According to hybrid DFT (HSE06), rhombohedral InGa$_3$P$_3$As [R3m] (-1.5% biaxial strain in the (0001) plane, other dimensions held) (remark: without LO-TO splitting) has a highest zone-center phonon frequency of 383 cm-1.
According to BEEF-vdW, monoclinic LuWO$_4$ [P2/c] has a volume of 12 Å³/atom.
At the DFT (PBEsol) level, tetragonal Sc$_2$CdSi$_2$ [P4/mbm] shows a density of states within about 0.2 eV of the Fermi level of 0.348 states/eV per atom, a shear modulus (Hill average) of 66.03 GPa, a Young's modulus (Hill average) of 161.9 GPa, an elastic constant C11 of 164.8 GPa, an elastic constant C12 of 61.31 GPa and an elastic constant C13 of 71.92 GPa.
According to HISS+SOC, CsK4CuO2S [P4/mmm] has an elastic Debye temperature of 228.3 K.
According to vdW-DF3-opt1, tetragonal Cs$_3$RbTe$_2$ [P$\bar{4}$m2] (-1.5% biaxial strain in the (001) plane) has a volume of 54 Å³/atom.
At the DFT (r2SCAN) level, ZrNb [Imma] shows a lattice constant a of 4.842 Å, a lattice constant b of 4.865 Å, a lattice constant c of 6.850 Å, a density of 7.579 g/cm³, a mean distance to the nearest neighbour of 2.964 Å and a mean distance from Zr to its 8 nearest neighbours of 2.970 Å.
According to PET-OMat-S (machine-learned potential), orthorhombic ScGaAl$_2$N$_4$ [Pmm2] (+3% biaxial strain in the (001) plane) has an energy relative to the unstrained cell of 12.67 meV/atom and a mean in-plane stress, positive in tension of 5.575 GPa.
According to hybrid DFT (HSE06), AlPOS3 [P1] has a calculated band gap of 4.3 eV.
At the HSE06+D3 level, BeSe [P-3m1] (remark: without LO-TO splitting) shows a highest zone-center phonon frequency of 531 cm-1. As measured, BeSe (F-43m) has a highest zone-centre phonon of 501 cm⁻¹ (film, Raman scattering).
At the DD-r2SCANH level, PbCl4 [C2/c] (at 1.5 GPa) shows a calculated band gap of 3.7 eV.
At the WC level, tetragonal Co$_4$Rh [I4/m] (+1% biaxial strain in the (001) plane) shows a density of states within about 0.2 eV of the Fermi level of 1.266 states/eV per atom, a spin polarisation near the Fermi level of -64.05 % and a largest spin moment on one atom of 1.797 μB.
According to r2SCAN+rVV10, Pd3InSn2 [Cmmm] has a volume of 20 Å³/atom.
According to DFT (r2SCAN), scheelite-type PbWO4 [I41/a] (started as C2/c) has an energy relative to the I41/a structure of 0.000 meV/atom.
According to PET-OMat-S (machine-learned potential), orthorhombic Y$_2$ZrTaAs$_2$ [Immm] has a highest zone-centre vibration of the computed cell of 230.3 cm⁻¹ and an energy of mixing from YZrAs and YTaAs in the I4/mmm structure of 18.85 meV/atom.
According to DFT (PBEsol), rhombohedral InB$_4$As$_2$P$_3$ [R3m] has a lowest optical phonon at the zone centre (negative if imaginary) of 25.19 cm⁻¹.
According to hybrid DFT (HSE06), cubic Au$_7$Cu [Fm$\bar{3}$m] has a volume of 17 Å³/atom.
According to DFT (r2SCAN), MgHg2SSe2 [P3m1] (remark: doubtful) has a formation energy of -0.5 eV/atom.
According to WC, rhombohedral Sr$_2$LaNbO$_6$ [R$\bar{3}$] (remark: doubtful) has a hole mass (harmonic mean over directions) of 2.977 m_e.
At the PET-OMAD-S (machine-learned potential) level, MgYAu2Cd2 [P-3m1] shows a formation energy of -0.5 eV/atom.
At the AM05 level, rhombohedral Ge$_3$Si$_7$ [R3m] (+1.5% biaxial strain in the (0001) plane) shows a volume of 21 Å³/atom.
According to r2SCAN+rVV10, monoclinic Pd$_2$Sn$_2$SeS$_5$ [Cm] has a hole mass (harmonic mean over directions) of 1.265 m_e, a highest zone-centre vibration of the computed cell of 382.1 cm⁻¹ and an energy of mixing from PdSnSe3 and PdSnS3 in the C2/m structure of -0.503 meV/atom.
At the DFT (PBEsol) level, AuScS2 [R-3m] (remark: doubtful) shows a mean electron effective mass of 0.38 m_e.
According to BEEF-vdW, monoclinic Re$_3$FeB$_4$ [Pm] has a net magnetic moment of 0.2 μB/atom.
According to hybrid DFT (HSE06), hexagonal Y$_3$NiIn$_2$Al$_3$ [P$\bar{6}$2m] (remark: doubtful: it includes the strain energy of another functional's geometry) has a formation energy of -0.6 eV/atom.